Computed values

When HfSc5N4 (space group C2/m) is calculated with r²SCAN, the V/N is 14 Å3/atom.
When FeLi4Si2O7 (space group Cc) is calculated with r2SCAN+U, the V/N is 10 Å3/atom.
When cubic perovskite OsKO3 is calculated with r²SCAN, the V/N is 12 Å3/atom.
When strontium metaniobate (space group Pnma) is calculated with HSE, the V/N is 13 Å3/atom. As measured, SrNb2O6 (P21/c) has a volume of 13.18 Å³/atom (diffraction).
We ran r²SCAN on CuSr2N2 (space group I4/mmm) and found that its V/N is 18 Å3/atom.
We ran r²SCAN on Sn3BaS4 (space group Pm) and found that its V/N is 27 Å3/atom.
We ran r²SCAN on AlZrAg2 (space group Fm-3m) and found that its V/N is 18 Å3/atom.
We ran r²SCAN on AgRh2Ba6 (space group C2/m) and found that its V/N is 46 Å3/atom.
We ran r2SCANh on HoTiTaO6 (space group P21/c) and found that its V/N is 12 Å3/atom.